DFT results

- NbO (space group Pm-3m), -2% biaxial strain in the (001) plane: DFT (PBE) volume 12.5 Å3/atom [lab value: unstrained NbO (Pm-3m): volume 12.44 Å³/atom (diffraction)]
- Heusler Zn₂AgAu: DFT (PBEsol) volume 15.2 Å3/atom [lab value: volume 15.60 Å³/atom (diffraction)]
- TiPbO₂Se (space group Pmm2, orthorhombic): DFT (PBE) (remark: doubtful: it includes the strain energy of another functional's geometry) formation energy from the elements -1.66 eV per atom
- GeCr₂SiTe₆ (space group R3, rhombohedral): r2SCAN+rVV10 maximum local spin moment 3.197 Bohr magnetons
- LuSiGeNbO₈ (space group I4̄m2, tetragonal), P = 2 GPa: DFT (PBE) static dielectric constant ε0 16.7
- ZnHg₂MgSe₄ (space group I4̄2m, tetragonal): DFT (PBEsol) (remark: doubtful: the gap is so narrow that the bands may be inverted) electron band mass 0.04 m_e
- LiPdGa2 (space group Fm-3m): DFT (PBEsol) volume 14.1 Å3/atom [lab value: volume 13.87 Å³/atom (diffraction)]
- Sr2BiNbO6 (space group P4/mmm): DFT (PBE) cell length a 4.277 Å, lattice parameter c 8.508 Å, volumetric mass density 6.116 g cm⁻³, average nearest-neighbour interatomic distance 2.244 Å